K2SrP2O7 (P21/c): theory against experiment

Volume
- calculated, DFT-r2SCAN: 15.42 Å³/atom
- expt.: 15.45 Å³/atom (diffraction)